Computed values

According to DFT-HSE06, the (001) surface of YCu4P2 (P42/mnm) (9.4 Å film) has a theoretical energy gap of 0.0 eV.
According to LAK, Li6VSbO8 (P2) has a conduction-band effective mass of 3.05 m0.
At the DFT-r2SCAN level, a (100)-oriented surface of manganese silver selenide MnAg$_{3}$Se$_{4}$ (I$\bar{4}$2m, tetragonal) (14.6 Å film) shows an average nearest-neighbor distance ⟨d$_{NN}$⟩ of 2.436 Å, a separation of the film's two opposite outermost atomic planes of 14.65 Å and a minimum nearest-neighbour distance of 2.276 Å.
According to MS0, Ta3MoC2 (P3m1) has a density of states within about 0.4 eV of the Fermi energy of 0.324 states/eV per atom.
According to DFT-HSE06, the (110) surface of WCr4 (I4/m) (9.2 Å film) has a work function Φ of 3.8 eV.
According to DFT-r2SCAN, a Ge dopant on an Ir site in L10 VIr (P4/mmm, tetragonal) (1 in 16) has a density of states within about 0.4 eV of the Fermi energy of 0.913 states/eV per atom.
According to v2-sregTM, Co$_{5}$Ga intermetallic (C2/m, monoclinic) has a density of states within about 0.4 eV of the Fermi energy of 0.926 states/eV per atom, a spin polarisation in the vicinity of the Fermi level of -63.19 % and a maximum atom-resolved spin moment of 1.678 μB.
According to r²SCAN+D3(BJ)-ATM, a neutral Au interstitial in La2Au6Al (P-3m1) (27-atom cell, from the pure elements) has a formation energy of 0.9 eV.
At the DFT-PBEsol level, a (001)-oriented surface of clinopyroxene CaFeGe$_{2}$O$_{6}$ (5.2 Å film) shows a net magnetization of 0.4 Bohr magnetons per atom.
At the DFT-HSE06 level, the (110) surface of Ca2Bi3 (C2/m) (12.0 Å film) shows a work function Φ of 3.8 eV.
According to DFT-r2SCAN, a (001)-oriented surface of EuIrSn$_{2}$ intermetallic (Cmcm, orthorhombic) (3.7 Å film) has a work function Φ of 4.2 eV.
According to PET-MAD-S 1.6 (machine-learned potential), Ba$_{6}$Sr$_{2}$Mg intermetallic (Cm, monoclinic) has a polycrystalline transverse sound velocity of 1.245 km/s and a Debye temperature derived from elastic moduli of 107.7 K.
At the optB88-vdW level, a La dopant on a K site in potassium hafnium tantalum oxide K$_{2}$HfTaO$_{6}$ (Fm$\bar{3}$m, cubic) (1 in 8) shows a density of states within about 0.4 eV of the Fermi energy of 0.356 states/eV per atom.
According to mTASK, a Pd dopant on a Cu site in chalcopyrite copper gallium sulfide (1 in 8) has a total magnetic moment per cell of 1 μB and a maximum atom-resolved spin moment of 0.459 μB.
At the DFT-HSE06 level, a neutral Sn-on-Y antisite in MgYSn2 (P4/mmm) (32-atom cell, from the pure elements) (remark: doubtful: it includes the strain energy of another functional's geometry) shows a formation energy of 2.7 eV.
At the r²SCAN+rVV10 level, a neutral Al interstitial in magnesium aluminum selenide MgAl$_{2}$Se$_{4}$ (I$\bar{4}$, tetragonal) (35-atom cell) shows a total magnetic moment per cell of 1 μB and a maximum atom-resolved spin moment of 0.243 μB.
According to DFT-PBEsol, a Cd dopant on a Si site in α-diplatinum silicide (1 in 8) (remark: doubtful: the cell's symmetry or starting geometry may have kept it from a lower structure) has a density of states within about 0.4 eV of the Fermi energy of 0.362 states/eV per atom.
According to r²SCAN+SOC, a neutral Pd vacancy defect (site 4 of 5) in MgSc$_{3}$Pd$_{12}$ intermetallic (P4/mmm, tetragonal) (32-atom cell, from the pure elements) (remark: doubtful: it includes the strain energy of another functional's geometry) has a formation energy of 1.7 eV.
According to DFT (LDA), a Si dopant on a P site in GaAl$_{2}$PSb$_{2}$ (Cm, monoclinic) (1 in 6) (remark: doubtful: it includes the strain energy of another functional's geometry) has a ΔE$_{sub}$ of 1.7 eV.
At the DFT-HSE06 level, a film, in (100) orientation, of Ag$_{4}$Al$_{3}$ intermetallic (about 11 Å thick ({211} on the underlying cubic axes)) shows a work function Φ of 4.4 eV.
According to DFT-HSE06, a (110)-oriented surface of thortveitite-type scandium pyrogermanate (10.3 Å film) has a theoretical energy gap of 5.9 eV.
At the DFT-PBEsol level, a La dopant on an Y site in Mg$_{3}$Y$_{3}$RhCuZn (P3, trigonal) (1 in 9) shows a ΔE$_{sub}$ of 0.2 eV.
At the SevenNet-l3i5 (machine-learned potential) level, YTiCu$_{2}$Pd$_{4}$ intermetallic (Pmm2, orthorhombic) (remark: doubtful: it relaxed to a cell whose proportions differ from the given one's by over 8%) shows a B$_{0}$ of 124 GPa.
According to DFT-HSE06, a (100)-oriented surface of lanthanum hafnium niobium nitride LaHfNbN$_{3}$ (P2$_{1}$/m, monoclinic) (11.1 Å film) has a work function Φ of 3.0 eV.
According to HISS, a (10$\bar{1}$0)-oriented surface of ordered W$_{0.625}$Mo$_{0.375}$ (R32, rhombohedral) (8.2 Å film) has a theoretical energy gap of 0.0 eV.
At the DFT-PBEsol level, Ga4AsP2Bi (P-42m) shows a volume of 23 Å³/atom.
According to DFT-r2SCAN, a (010)-oriented surface of strontium zinc oxide (Pna2$_{1}$, orthorhombic) (10.8 Å film) has a theoretical minimum direct band gap of 2.502 eV. In the lab, SrZnO2 (Pnma) shows a band gap of 3.95 eV (nanostructure, optical absorption edge).
According to rev-vdW-DF2, neutral Sn on the Mg site (14-fold site) in BaMg$_{6}$Sn$_{2}$ intermetallic (P4/mmm, tetragonal) (36-atom cell) has a density of states within about 0.4 eV of the Fermi energy of 0.352 states/eV per atom.
At the DFT-PBEsol level, MgLaNi$_{2}$Ga$_{2}$ intermetallic (P$\bar{3}$m1, trigonal) shows a B$_{0}$ of 92 GPa.
According to DFT-PBEsol, the indium gallium nitride In$_{6}$GaN$_{7}$ (R$\bar{3}$, rhombohedral) has a Hill shear modulus of 107.0 GPa, an E$_{VRH}$ of 268.3 GPa, a second-order elastic constant C$_{11}$ of 339.3 GPa, a second-order elastic constant C$_{12}$ of 111.1 GPa, a second-order elastic constant C$_{13}$ of 95.05 GPa and a second-order elastic constant C$_{33}$ of 355.4 GPa.
At the r²SCAN+rVV10 level, the manganese palladium platinum oxide MnPdPtO$_{6}$ (P312, trigonal) shows a formation energy from the elements of -1.0 eV/atom.
At the DFT-HSE06 level, a neutral As vacancy defect (site 4 of 7) in Al$_{6}$BAs$_{7}$ (R3m, rhombohedral) (56-atom cell, from the pure elements) (remark: doubtful: it includes the strain energy of another functional's geometry) shows a formation energy of 4.2 eV.